According to r2SCAN+D3(BJ)-ATM, cubic spinel V$_{2}$MgO$_{4}$ ((001) biaxial strain, ε = +1%) (remark: not the ground state) has a cell volume per atom of 10.5 A^3/atom. In the lab, unstrained V2MgO4 (Fd-3m) shows a volume of 10.66 Å³/atom (diffraction).
At the evGW0@r2SCAN level, AuY$_{2}$LiO$_{2}$Te$_{2}$ (space group P$\bar{4}$m2) shows a computed direct gap E$_{g}$,dir of 2.280 eV.
According to r2SCAN+D3(BJ), InAg$_{2}$BS$_{4}$ (space group I$\bar{4}$) ((001) biaxial strain, ε = +1%) (remark: without LO-TO splitting) has a top zone-centre optical mode of 606 cm-1.
At the r²SCAN level, SnPb$_{3}$S$_{4}$ (space group R$\bar{3}$m) ((0001) biaxial strain, ε = +2.4%) shows an ε$_{zz}$ (z normal to the (0001) plane) of -2.482 %.
According to HISS, Ba2GeAl (space group R3m) has a computed energy band gap of 0.00 eV.
At the GGA-PBEsol level, CuPtSb (space group F-43m) (remark: doubtful: differences from other cells or methods may come from unequal k-meshes, smearings or other settings) shows an electron-phonon coupling parameter of 1.756 and an electronic mean free path at T = 300 K of 2.384 nm.
At the MACE-MPA-0 (machine-learned potential) level, Au$_{7}$Ge (space group Fm$\bar{3}$m) shows a heat of formation of 0.05 eV per atom.
At the GGA-PBEsol level, Pb$_{5}$SrTe$_{6}$ (space group C2/m) (under 3 GPa pressure) (remark: without LO-TO splitting) shows a top zone-centre optical mode of 142 cm-1.
At the HSE level, Ac$_{2}$Cs$_{2}$SeS$_{3}$ (space group Pm) (remark: doubtful: it includes the strain energy of another functional's geometry) shows a mixing enthalpy with respect to R$\bar{3}$m CsAcS$_{2}$ and R$\bar{3}$m CsAcSe$_{2}$ of 3.442 meV atom⁻¹.
According to SevenNet-0 (machine-learned potential), Al$_{2}$Co$_{3}$Sc (space group P4/mmm) has a heat of formation of -0.50 eV per atom.
According to LAK, Ca2IrSi (space group Amm2) has a computed energy band gap of 0.00 eV.
At the GGA-PBEsol level, AlCa$_{3}$ (space group Pm$\bar{3}$m) shows an average band velocity magnitude at E$_{F}$ of 2.202 10⁵ m/s, an isotropic shear modulus μ (Hill approximation) of 11.70 GPa, a modulus of elasticity (Hill average) of 30.61 GPa, a C$_{11}$ of 30.51 GPa, a C$_{12}$ of 24.67 GPa and a C$_{44}$ of 26.61 GPa.
According to OFR2, Li$_{2}$RbCsSe$_{2}$ (space group P4mm) (constrained to the CsRbLi$_{2}$S$_{2}$ lattice) has a computed direct gap E$_{g}$,dir of 2.630 eV.
According to GGA-PBEsol, MoZrN$_{2}$ (space group P$\bar{6}$) has a frequency of the lowest Γ-point optical mode (negative values denote imaginary frequencies) of 181.1 cm-1.
At the rev-vdW-DF2 level, r-boron nitride (space group R3m) (+1.5% uniaxial strain parallel to [11$\bar{2}$0]) (remark: doubtful) shows a lattice thermal conductivity at 300 K, averaged over x, y and z of 292.0 W/(m K), a basal-plane (⊥ c) lattice thermal conductivity at T = 300 K of 433.3 W/(m K), a phonon thermal conductivity along the c-axis at 300 K of 9.385 W/(m K) and a direction-averaged lattice contribution to the thermal conductivity at 300 K with every element isotopically pure of 340.1 W/(m K). Experiment gives unstrained BN (cubic, F-43m) a thermal conductivity of 6 W/(cm K) (polycrystal). Experiment gives unstrained BN (hexagonal, P63/mmc) a thermal conductivity of 390 W/(m K) (in the basal plane, 298 K, bulk) and a thermal conductivity of 3 W/(m K) (along c, approximate value).
At the DSH level, antiperovskite Mg$_{3}$NAs shows a computed direct gap E$_{g}$,dir of 2.430 eV.
At the GGA-PBEsol level, ZnNiLaGe$_{2}$ (space group I$\bar{4}$m2) (constrained to the LaPdZnGe$_{2}$ lattice) shows a N(E) within ~0.2 eV of E$_{F}$ of 0.305 states/eV per atom, a Drude ħω_p (rms average over x, y and z) of 3.715 eV, an unscreened plasma energy in the basal plane of 3.928 eV, a ħω_p,c of 3.246 eV, a (ρλ)_avg over directions of 20.86 10⁻¹⁶ Ω m² and an in-plane ρ$_{0}$ × λ (⊥ c) of 19.72 10⁻¹⁶ Ω m².
At the PET-OMAD-S (machine-learned potential) level, β-silver(I) selenide shows a cell volume per atom of 18.9 A^3/atom. In the lab, Ag2Se (P212121) shows a volume of 19.80 Å³/atom (diffraction).
According to r²SCAN, NaLiCdO2 (space group P3m1) (+3% biaxial strain in the (11-20) plane) has an E(ε) − E(0) of 8.413 meV atom⁻¹ and an average in-plane stress (tensile positive) of 3.517 GPa.
At the LAK level, In$_{3}$Ca$_{3}$S$_{3}$I$_{2}$Cl (space group Cm) (remark: doubtful: it includes the strain energy of another functional's geometry) shows a mixing enthalpy with respect to R3m CaInSCl and R3m CaInSI of -0.863 meV atom⁻¹.
At the GGA-PBEsol level, Al$_{2}$Ta (space group P6/mmm) (remark: without LO-TO splitting) shows a top zone-centre optical mode of 381 cm-1.
At the r²SCAN level, BeHg$_{5}$Se$_{2}$Te$_{4}$ (space group P3m1) shows a volumetric mass density of 7.423 g cm⁻³, a ⟨d$_{NN}$⟩ of 2.658 Å, a length of lattice vector a of 4.446 Å, a c-axis length of 21.96 Å and an avg. NN distance at the Be site (4 neighbors) of 2.594 Å.
At the SevenNet-l3i5 (machine-learned potential) level, trigonal FeBaSeO6 (space group No. 149) shows a C$_{44}$ of 32.20 GPa, a Poisson's ratio (Hill) of 0.326, a v$_{L}$ (polycrystal) of 5.287 km/s, a transverse sound velocity v$_{t}$ of the polycrystalline aggregate of 2.686 km/s and an elastic-constant Debye temperature T$_{D}$ of 366.1 K.
According to MACE-MPA-0 (machine-learned potential), ordered LaAl$_{0.5}$Ga$_{0.5}$ (space group Amm2) (constrained to the La$_{2}$AlSi lattice) (remark: without LO-TO splitting) has a top zone-centre optical mode of 231 cm-1.